DFT results

KSbTeO6 (space group Imma) | r2SCAN, harmonic | r2SCAN wavenumber of the lowest Γ-point optical phonon (negative when imaginary): 32 1/cm | r2SCAN wavenumber of the highest optical mode at Γ excluding the non-analytical term: 859 1/cm | lowest cell-doubling phonon frequency (r2SCAN, negative if imaginary): -25 1/cm | r²SCAN minimum phonon frequency (negative if imaginary, otherwise set to 0): -25 1/cm | max. phonon freq. (r2SCAN): 881 1/cm
Sr2Cu3O5 (space group Cmmm) | r2SCAN | crystallographic density D_x: 5.63 g/cm³ | energy above the convex hull of competing phases: 7 meV/atom | crystal binding energy relative to isolated atoms: 4.65 eV atom⁻¹
Y2Zr2O7 pyrochlore | G0W0 with spin-orbit coupling | theoretical band-gap energy: 4.94 eV
Tb3Au2In3 (space group P-62m) | r2SCAN | crystallographic density D_x: 10.38 g/cm³ | energy above the convex hull of competing phases: 15 meV/atom | DOS at E_F: 0.46 per eV per atom
HgNi2O4 (space group I41/amd) | r2SCAN+U+rVV10 | largest site-resolved magnetic moment: 1.04 μ_B | spontaneous magnetization: 0.00 T | energy advantage of parallel spin alignment over the best alternative arrangement: -4 meV per magnetic atom
Mg2CdSe3 (space group C2/m) | HSE06 | theoretical smallest direct gap: 1.67 eV | theoretical band gap including spin-orbit coupling: 1.66 eV
eta-Mo3Co3N | r2SCAN+rVV10 | heat of formation: -0.17 eV atom⁻¹
(01-15) Zr3N2 surface (space group R-3m) | RPBE | RPBE-calculated hydrogen adsorption energy ΔE_H*: -1.259 eV
(0001) hexagonal perovskite Ba5Nb4O15 surface | r2SCAN+rVV10 | surface energy γ: 0.84 J/m2
Nb5Mo (space group C2/m), (111) surface | r2SCAN | surface energy γ: 2.61 J/m2
CsAsF6 (space group R-3) | r2SCAN+rVV10 | volume per atom: 16.1 A^3/atom
Ag2SbTe3 (space group Immm) | r2SCAN+rVV10 | magnetic moment: 0.00 μ_B/atom
rhombohedral KNbO3 | r2SCAN+rVV10 | volume per atom: 12.9 A^3/atom; vs observed: KNbO3 (P4mm): volume = 12.98 Å³/atom (diffraction)
SiS2 (space group P63mc) | G0W0 from r2SCAN | minimum vertical band gap from one-shot GW with spin-orbit coupling: 3.11 eV | theoretical minimum direct gap minus fundamental gap from G0W0 with spin-orbit coupling: 0.59 eV
Aurivillius-phase SrBi4Ti4O15 (space group Cmc21) | r2SCAN | crystallographic density D_x: 7.34 g/cm³ | energy above the convex hull of competing phases: 3 meV/atom | crystal binding energy relative to isolated atoms: 5.54 eV atom⁻¹; vs observed: density = 7.4456 g/cm³ (orthorhombic, four-layer bismuth layer structure, ceramic, X-ray density, X-ray diffraction)
CaAc3 (space group P63/mmc) | r2SCAN | crystallographic density D_x: 6.61 g/cm³ | crystal binding energy relative to isolated atoms: 3.13 eV atom⁻¹